DFT results

OSW (Cmmm) by PBE => DOS within ~0.2 eV of E_F 0.346 states/eV per atom
C15 Fe₂Zr (Fd3̄m) by r2SCAN => magnetization M 1.19 μ_B/atom; vs measured: net moment 1.15 μB/atom (at 4.2 K, from the saturation magnetisation, on a single crystal)